delta-WN (P-6m2), on the lattice of WC by PBE (remark: without LO-TO splitting) => highest phonon wavenumber at q = 0 (without LO–TO splitting) 452 cm-1
MgSiN2 (R3m), -3% biaxial strain in the (0001) plane by PBE (remark: without LO-TO splitting) => highest phonon wavenumber at q = 0 (without LO–TO splitting) 1062 cm-1 [measured: unstrained MgSiN2 (wurtzite-derived orthorhombic, Pna21): highest zone-centre phonon 1026 cm⁻¹ (powder, Raman)]
Cu2PbGeS4 (I-4), (001) in-plane biaxial strain of +2.4% by r2SCAN (remark: without LO-TO splitting) => highest phonon wavenumber at q = 0 (without LO–TO splitting) 336 cm-1
3R-MoSSe (R3m) by PBE+D3(BJ) (remark: without LO-TO splitting) => highest phonon wavenumber at q = 0 (without LO–TO splitting) 437 cm-1 [measured: MoSSe (Janus 2H-type monolayer, P3m1): highest zone-centre phonon 444 cm⁻¹ (monolayer, 10 K, Raman)]
Ga2SeS, sheet by r2SCAN (remark: without LO-TO splitting) => highest phonon wavenumber at q = 0 (without LO–TO splitting) 340 cm-1
Cd2AsCl (P3m1), -2% uniaxial strain along [0001] by PW91 (remark: without LO-TO splitting) => highest phonon wavenumber at q = 0 (without LO–TO splitting) 204 cm-1
antiperovskite Cr3GaN (Pm-3m), -2.4% biaxial strain in the (001) plane by SevenNet-0 (machine-learned potential) (remark: without LO-TO splitting) => highest phonon wavenumber at q = 0 (without LO–TO splitting) 683 cm-1
Y3InC (Pm-3m) by PBEsol (remark: without LO-TO splitting) => highest phonon wavenumber at q = 0 (without LO–TO splitting) 310 cm-1
NiAs-type NiBi (P63/mmc), +2% uniaxial strain along [0001] by r2SCAN (remark: without LO-TO splitting) => highest phonon wavenumber at q = 0 (without LO–TO splitting) 194 cm-1
IrSe2 (iridium(IV) selenide) (P-3m1) by PBE+D3(BJ) (remark: without LO-TO splitting) => highest phonon wavenumber at q = 0 (without LO–TO splitting) 219 cm-1
InScSi2O7 (C2) by SevenNet-l3i5 (machine-learned potential) (remark: without LO-TO splitting) => highest phonon wavenumber at q = 0 (without LO–TO splitting) 1102 cm-1
TiVC2 (P4/mmm) by LDA (remark: without LO-TO splitting) => highest phonon wavenumber at q = 0 (without LO–TO splitting) 709 cm-1